Calculations on HfZrVN3 (P3m1) (+4.5% shear strain between [11-20] and [0001]) with PBE (remark: doubtful) yield a theoretical energy band gap of 0.00 eV.

With HSE06@PBE, we obtain for akimotoite (magnesium metasilicate) a theoretical energy band gap of 8.00 eV. As measured, MgSiO3 (enstatite, Pbca) has a band gap of 8.8 eV (300 K, normal-incidence specular reflectance).

Calculations on magnesium germanium nitride (I4̄2d) with LAK yield a theoretical energy band gap of 3.37 eV. In experiments on MgGeN2 (Pna21), the band gap is 4.28 eV (film, optical transmittance).

Calculations on ordered Zr₀.₅Ti₀.₅O₂ (P4̄m2) with PBE yield a theoretical energy band gap of 2.42 eV. In the lab, Zr0.5Ti0.5O2 (alloy, Pbcn) shows a band gap of 3.65 eV (diffuse reflectance at room temperature).

Calculations on As₃HgZn₄ (P4/mmm) with PW91 yield a theoretical energy band gap of 0.00 eV.

Calculations on a freestanding sheet of ordered Hf₀.₅Zr₀.₅O₂ (+1% in-plane uniaxial strain perpendicular to the shortest lattice vector) with PBEsol yield a theoretical energy band gap of 4.46 eV.

With TPSS, we obtain for Au₂HgSe₄Sn (I4̄2m) a theoretical energy band gap of 0.00 eV.

Calculations on CO₈Si₃ (P3m1) with HSE06@PBE yield a theoretical energy band gap of 7.15 eV.

Calculations on O₆Pb₂TaY (P4/mmm) with WC yield a theoretical energy band gap of 1.48 eV.

With HSE06@PBE, we obtain for InGa2N3 (P3m1) (+1.2% uniaxial strain along [1-100]) a theoretical energy band gap of 1.48 eV.

Calculations on Na2NiCoAs2 (P-4m2) (-1.5% biaxial strain in the (110) plane) with PBE yield a theoretical energy band gap of 0.00 eV.

Calculations on ordered Sn₀.₂₅Ge₀.₇₅S (Pm) with GW (G0W0 from PBE) yield a theoretical energy band gap of 1.27 eV. Measurements on Sn0.25Ge0.75S (Pnma) find a band gap of 1.4 eV (nanostructure, diffuse reflectance).

Calculations on ordered Ge₀.₁₂₅Si₀.₈₇₅ (Cm) (at 2 GPa) with HSE06 yield a theoretical energy band gap of 1.12 eV.

With vdW-DF-C09, we obtain for Ta3NbO10 (Pm) (+1.6% biaxial strain in the (001) plane) a theoretical energy band gap of 1.97 eV.

Calculations on Al3GaO6 (R3) with r2SCAN yield a theoretical energy band gap of 5.35 eV. When Al3GaO6 (alloy, R-3c) is measured, the band gap is 7.88 eV (film, XPS energy-loss onset).

With PBE+D2, we obtain for GaN (P63/mmc) a theoretical energy band gap of 1.09 eV. Experimentally, GaN (P63mc) has a band gap of 3.44 eV (direct).

Calculations on Ru₂TiW (P4/mmm) ((001) biaxial strain, ε = -4.5%) with r2SCAN yield a theoretical energy band gap of 0.00 eV.

With GW (G0W0 from PBE), we obtain for rock-salt calcium monotelluride a theoretical energy band gap of 2.97 eV. In experiments on it, the optical gap is 4.1 eV.

Calculations on Al₂LaLuO₆ (I4̄2m) with HSEsol yield a theoretical energy band gap of 5.31 eV.

Calculations on manganese disulphide (Fd3̄m) with rev-vdW-DF2 yield a theoretical energy band gap of 0.00 eV. When MnS2 (Pa-3) is measured, the band gap is 2.0 eV (approximate value quoted from Zhou et al.).

Calculations on K₂O₆SbTa (P4/mmm) with HSE03 yield a theoretical energy band gap of 1.98 eV.

With PBE, we obtain for Pb₃S₂Se₃TeZn₃ (P31m) (in the unit cell of Hg₃Zn₃TeS₂Se₃) a theoretical energy band gap of 0.70 eV.

With HSE06@PBE, we obtain for Mg₆O₅S (P2/m) a theoretical energy band gap of 3.21 eV.

Calculations on ordered InP₀.₈Sb₀.₂ (I4̄) with HSE06@PBE yield a theoretical energy band gap of 1.02 eV.